First-principles data

Calculations on monoclinic ordered Cs2PdTe1.5Se0.5 (#6) with r²SCAN yield a conduction-band effective mass of 0.80 m_0. Calculations on a substitutional Zr impurity at the Ta site (Zr_{Ta}) in tetragonal O4TaV (#109) (1/6 substitution) with PBEsol yield a density of states within about 0.4 eV of the Fermi energy of 0.348 states/eV per atom, a spin polarization P close to the Fermi level of 95.80 %, a net spin magnetization integrated over the cell of 11 μB and a largest single-site spin moment (m_max) of 1.503 μB. Calculations on the rhombohedral AuSb (11-20) surface (#166) (8.2 Å thick film) with r²SCAN yield a work function of 4.53 eV. With PBEsol, we obtain for Co substituting for Fe in Ta3FeS6 (P6322) (1 in 4) a length of lattice vector a of 5.662 angstrom, a c lattice constant of 11.45 angstrom, an average nearest-neighbor distance at the 6-coordinate dopant site of 2.286 angstrom and a volumetric strain based on volume per atom of 0.143 %. With MACE-MPA-0 (machine-learned potential), we obtain for orthorhombic PbO2 (lead dioxide) (#58) (remark: doubtful) a V/N of 14.9 Å^3/atom. Measurements on PbO2 (P42/mnm) find a volume of 13.87 Å³/atom (diffraction). Calculations on a substitutional I impurity at the Te site (I_{Te}) (site 5 of 7) in triclinic Cd5HgMgTe7 (#1) (1/14 substitution) with PBEsol yield a substitutional energy of 0.47 eV. With r²SCAN, we obtain for Li substituting for Zn in a sheet of ZnIn2Se4 (1 in 4) a length of lattice vector a of 4.049 angstrom, a distance between the outermost atomic planes of 10.21 angstrom, an average nearest-neighbor distance at the 3-coordinate dopant site of 2.492 angstrom and an areal strain based on area per atom of -0.418 %. With PET-OMat-S (machine-learned potential), we obtain for the monoclinic Br3LiSn (010) surface (#11) (6.5 Å thick film) a surface energy γ of 0.15 J/m2. Calculations on tetragonal AlBa12Zn2 (#87) with optB88-vdW (remark: doubtful: it includes the strain energy of another functional's geometry) yield an E_f of 0.03 eV atom⁻¹. With HSE06, we obtain for orthorhombic CaMgSe4Zn2 (#38) a computed electronic band gap of 2.71 eV. Calculations on the monoclinic AlBa2 (010) surface (#12) (9.1 Å thick film) with HSE06 (remark: doubtful: a label or description may not fit the structure that was computed) yield a work function of 2.29 eV. With LDA, we obtain for a substitutional Ir impurity at the Si site (Ir_{Si}) (site 1 of 2) in keatite (silica) (1/12 substitution) (remark: doubtful: the run may have ended in a false, metastable or unconverged electronic or spin state) a net spin magnetization integrated over the cell of 1 μB and a largest single-site spin moment (m_max) of 0.606 μB.